r²SCAN predicts that C40 tantalum disilicide [P6422] has a bulk modulus B of 196 GPa. As measured, it has a bulk modulus of 192.5 GPa (295 K, resonant ultrasound spectroscopy). GGA-PBEsol predicts that MgGeS2 [P4/mmm] has a bulk modulus B of 75 GPa.